A15 Ta3Au in Pm-3n; PET-OMAD-S (machine-learned potential); volume per atom: 17 Å^3/atom [experiment: volume 17.78 Å³/atom (diffraction)]
trigonal GaAl$_{2}$N$_{3}$ in P-3m1; DFT (PBE); volume per atom: 9 Å^3/atom
cubic Ga$_{3}$Li in Pm-3m; PET-OMAD-S (machine-learned potential); volume per atom: 16 Å^3/atom
trigonal BAlN$_{2}$ in P3m1; DFT (PBEsol); volume per atom: 8 Å^3/atom
face-centered cubic lithium; SevenNet-l3i5 (machine-learned potential); volume per atom: 20 Å^3/atom [experiment: volume 21.35 Å³/atom (diffraction)]
orthorhombic B$_{2}$NP in Amm2; PET-MAD-S 1.6+D3(BJ) (machine-learned potential); volume per atom: 10 Å^3/atom
B2AsBi in P-4m2; DFT (PBE); volume per atom: 17 Å^3/atom
aluminum antimonide, +3% (110) biaxial strain; PET-MAD-S 1.6 (machine-learned potential); volume per atom: 31 Å^3/atom [experiment: unstrained AlSb (F-43m): volume 28.86 Å³/atom (diffraction)]